DFT results

* CrSn2 (space group P6422): MACE-MPA-0 (machine-learned potential) (remark: not the ground state; without LO-TO splitting) highest Γ-point phonon frequency 147 cm-1
* tantalum (Ta) (space group Im-3m): r²SCAN B0 203 GPa [experiment: bulk modulus 196.3 GPa (bcc, polycrystal, 298 K)]
* Nb5Si3 (space group P63/mcm): PET-OMAD-S (machine-learned potential) volume per atom 16.0 Å^3/atom [experiment: Nb5Si3 (I4/mcm): volume 16.03 Å³/atom (diffraction)]
* Ag2ClBr (space group P3m1): GFN1-xTB (tight binding) volume per atom 29.6 Å^3/atom